Calculated properties

Within DFT-HSE06, HgZn3STe3 (P3m1) (+2.4% isotropic strain within the (10-10) plane) is found to have a volume of 29.0 Å³ per atom. SrCuIn (C2/m) was studied in vdW-DF-cx (remark: doubtful: it relaxed to a cell whose proportions differ from the given one's by over 8%), where its volume equals 24.5 Å³ per atom. Within DFT-r2SCAN, PtCoO2 delafossite (+1.5% isotropic strain within the (10-10) plane) is found to have a volume of 10.4 Å³ per atom. Au2Pd2In (C2/m) was studied in SevenNet-l3i5 (machine-learned potential), where its volume equals 17.6 Å³ per atom. Within PET-OMat-S (machine-learned potential), InAl3AsSb3 (Cm) (at 1 GPa) is found to have a volume of 29.2 Å³ per atom. Within MACE-MPA-0 (machine-learned potential), Y2SbTe (C2/m) is found to have a volume of 29.6 Å³ per atom. Within DFT-PBEsol, W2GeP (P4mm) is found to have a volume of 14.3 Å³ per atom. Within DFT-r2SCAN, La2Ni3Ge (R-3m) is found to have a volume of 17.4 Å³ per atom. Within DFT-r2SCAN, CsRbLi4AsP (Pmm2) is found to have a volume of 25.2 Å³ per atom. Within WC, CsSnFBr2 (P2_1/m) is found to have a volume of 30.4 Å³ per atom. Within optB88-vdW, NbO (Pm-3m) is found to have a volume of 12.6 Å³ per atom. As measured, NbO (Pm-3m) has a volume of 12.44 Å³/atom (diffraction). KAsTe2 (R3m) was studied in TPSS, where its volume equals 32.9 Å³ per atom.